First-principles data

Within r²SCAN+U, Ba2NdFeO6 (Fm-3m) is found to have a bulk modulus B<sub>0</sub> of 136 GPa.

monoclinic Ba1 Cu14 O8 (C2/c) was studied in r²SCAN+U, where its V/N equals 14.2 Å³ per atom.

Within r2SCAN, hexagonal K1 Sb1 Sn1 (P6<sub>3</sub>mc) is found to have a computed energy gap of 0.55 eV. In the lab, K1 Sb1 Sn1 (P63mc) shows a band gap of 0.54 eV (powder, diffuse reflectance).

Within HSE06, orthorhombic Cs1 I5 Pb2 (Cmmm) is found to have a computed direct band gap of 2.16 eV and a bandgap calculated with spin–orbit coupling (SOC) of 1.19 eV.